First-principles data

Y2CoNi4Si3 in P-4m2, No. 115, +1% [100] uniaxial strain; PET-OMat-S (machine-learned potential); volume: 15 A^3/atom
UFeGa5 in P4/mmm, No. 123, +1% [110] uniaxial strain; DFT-PBEsol; volume: 17 A^3/atom
Sb8Se5STe6 in Cm, No. 8, -1.5% [100] uniaxial strain; MACE-MPA-0+D3(BJ) (machine-learned potential); volume: 28 A^3/atom
Al2B2P3Sb in P3m1, No. 156; DFT-PBEsol; volume: 17 A^3/atom
Ti8CoIr in P21/m, No. 11; PET-MAD-S 1.6 (machine-learned potential); volume: 16 A^3/atom
Zr2AlO5 in Cmcm, No. 63; DFT-PBEsol; volume: 12 A^3/atom
Nd2MnO4 in I4/mmm; DFT-PBEsol; volume: 13 A^3/atom
AuRh7 in Fm-3m, No. 225, -2.4% [110] uniaxial strain; SevenNet-0 (machine-learned potential); volume: 15 A^3/atom
BaSbAs in P21/m, No. 11; DFT-r2SCAN; volume: 33 A^3/atom
Li2RaPbSe4 in I-42m, No. 121; DFT-PBEsol; volume: 28 A^3/atom
Sc2AsSb in R-3m; mBEEF; volume: 23 A^3/atom
GeBi2Te4 in R-3m, No. 166; r2SCAN+rVV10; volume: 33 A^3/atom; vs expt.: volume 29.61 Å³/atom (diffraction)